Computed values

Q: What does r²SCAN+U+rVV10 give for potassium ferrite (space group I4̄2d)?
A: The cell volume per atom is 15.4 Å³/atom.
Measurements on KFeO2 (Pbca) find a volume of 15.55 Å³/atom (diffraction).

Q: What does r2SCAN give for the sodium europium titanium oxide NaEuTi₂O₆ (space group R3)?
A: The cell volume per atom is 12.1 Å³/atom.

Task: estimate the r2SCAN result for the uranium copper germanide UCu₂Ge₂ (space group I4/mmm).
Answer: cell volume per atom 17.1 Å³/atom

Q: What does r2SCAN give for TbCuBe intermetallic (space group Imma)?
A: The cell volume per atom is 15.9 Å³/atom.

Task: estimate the r2SCAN result for BeAlB (space group F-43m).
Answer: cell volume per atom 10.1 Å³/atom

Task: estimate the r²SCAN+U+rVV10 result for the mercury manganese tungsten bromide HgMnWBr₇ (space group C2).
Answer: cell volume per atom 30.3 Å³/atom

Q: What does PBE give for Ba2Lu3F13 (space group C2/m)?
A: The cell volume per atom is 14.9 Å³/atom.

Task: estimate the r2SCAN result for Cr3O4(OH)F (space group Cm).
Answer: cell volume per atom 9.4 Å³/atom

Q: What does r2SCAN give for Pt5Cu4As (space group P-1)?
A: The cell volume per atom is 13.8 Å³/atom.

Q: What does r2SCAN give for CsKTc2N4 (space group I-4)?
A: The cell volume per atom is 19.0 Å³/atom.

Task: estimate the r2SCAN result for the rubidium manganese chromium sulfide RbMnCrS₂ (space group P4₂/mmc).
Answer: cell volume per atom 22.2 Å³/atom

Task: estimate the PBE result for the rubidium gallium sulfide RbGaS₂ (space group C2/c).
Answer: cell volume per atom 30.6 Å³/atom

Task: estimate the r²SCAN0 result for the thallium scandium fluoride TlScF₄ (space group Cmcm).
Answer: cell volume per atom 17.7 Å³/atom

Q: What does r2SCAN give for KCuH2 (space group C2/c)?
A: The cell volume per atom is 15.8 Å³/atom.

Q: What does PBE give for ZrNCl (space group Pmmn)?
A: The cell volume per atom is 22.6 Å³/atom.
In the lab, ZrNCl (R-3m) shows a volume of 17.29 Å³/atom (diffraction).

Q: What does PBE give for cesium tetraiodomercurate (space group P2₁/m)?
A: The cell volume per atom is 54.3 Å³/atom.
Experiment gives Cs2HgI4 (P21) a volume of 50.80 Å³/atom (diffraction).